Calculated properties

[BLYP] HgCd₃S₂Se₂ [R3m] (remark: doubtful: the gap is so narrow that the bands may be crossed or inverted): calculated band gap = 0.1 eV
[WC] In3Ga2SbAs4 [Cm]: calculated band gap = 0.0 eV
[DD-r2SCANH+SOC] ScInS₂ [P6₃/mmc], biaxially strained by +1% in the (101̄0) plane, cell otherwise fixed: calculated band gap = 1.2 eV
[WC] Ni2In-type Mn₂Sn [P6₃/mmc], ferromagnetic configuration: calculated band gap = 0.0 eV
[PBEsol+DMFT] FeNi5 [Cmmm], on the lattice of FePd5: calculated band gap = 0.0 eV
[hybrid DFT (HSE06)] Li₃PdGa₂Al₃ [P6̄2m]: calculated band gap = 0.0 eV
[DFT (PBEsol)] CaFe2Si2 [I4/mmm], -2% uniaxial strain along [001]: calculated band gap = 0.0 eV
[evGW0@r2SCAN] BeCdSnO₄ [I4̄]: calculated band gap = 3.7 eV
[hybrid DFT (HSE06)] rhombohedral double perovskite La₂MnNiO₆: calculated band gap = 2.6 eV; vs expt.: La2MnNiO6 (P21/c): optical gap = 1.42 eV (assuming direct allowed transitions, at an unstated temperature, from a Tauc plot of absorption, on a polycrystal)
[hybrid DFT (HSE06)] Ru₅Sn₂Si [Fmmm], keeping the Fe₅Sn₂Si lattice: calculated band gap = 0.0 eV
[DFT-LDA] TiPt3Ag2 [Cmmm]: calculated band gap = 0.0 eV
[hybrid DFT (HSE06)] Ba2HfOS3 [Immm]: calculated band gap = 2.6 eV